[MS2] NaGe3P3 in Pmc2_1, orthorhombic: lattice parameter a = 3.604 Å, lattice parameter b = 8.419 Å, cell parameter along the c axis = 10.368 Å [experiment: a = 3.628, b = 8.407, c = 10.332 Å (93 K, diffraction, on the paper's own axes)]
[BLYP] NdTe2 in P4/nmm: lattice parameter a = 4.629 Å, cell parameter along the c axis = 9.360 Å [experiment: a = 4.413, c = 9.026 Å (diffraction)]
[MS2] CdK3B5O10 in P2_1/c, monoclinic: lattice parameter a = 7.549 Å, lattice parameter b = 19.413 Å, cell parameter along the c axis = 8.372 Å, β = 118.77 °
[optB88-vdW] L21 SnMnCo2: lattice parameter a = 5.977 Å [experiment: a = 5.989 Å (L2_1 (Heusler))]
[r2SCAN+D4] chalcopyrite lithium indium telluride in I-42d, tetragonal: lattice parameter a = 6.457 Å, cell parameter along the c axis = 12.615 Å [experiment: a = 6.419, c = 12.486 Å (tetragonal)]
[r2SCAN+D3] TiCu2Rb2S4 in P4_2/mcm, tetragonal: lattice parameter a = 5.546 Å, cell parameter along the c axis = 13.128 Å [experiment: a = 5.605, c = 13.154 Å (153 K, X-ray diffraction)]
[vdW-DF-cx] Er2Ba3P4S16 in Pbcn, orthorhombic: lattice parameter a = 18.900 Å, lattice parameter b = 10.157 Å, cell parameter along the c axis = 12.491 Å [experiment: a = 19.078, b = 10.241, c = 12.568 Å (293 K, diffraction, on the paper's own axes)]
[DFT (PBEsol)] MnP-type rhodium germanide: lattice parameter a = 5.661 Å, lattice parameter b = 3.254 Å, cell parameter along the c axis = 6.438 Å [experiment: a = 5.7, b = 3.25, c = 6.48 Å (diffraction, on the paper's own axes)]
[DFT (PBEsol)] NiLaO2 in P4/mmm, tetragonal: lattice parameter a = 3.896 Å, cell parameter along the c axis = 3.345 Å [experiment: a = 3.958, c = 3.363 Å (infinite-layer tetragonal, 300 K, powder XRD)]
[BEEF-vdW] rocksalt silver(I) fluoride: lattice parameter a = 5.101 Å [experiment: a = 4.92 Å (cF8)]
[optB88-vdW] Ni13Nd3B2 in P6/mmm, hexagonal: lattice parameter a = 5.029 Å, cell parameter along the c axis = 10.934 Å [experiment: a = 5.005, c = 10.904 Å (hexagonal, X-ray diffraction)]
[DFT (PBE)] indium(III) antimonide-I: lattice parameter a = 6.633 Å [experiment: a = 6.479 Å (cubic)]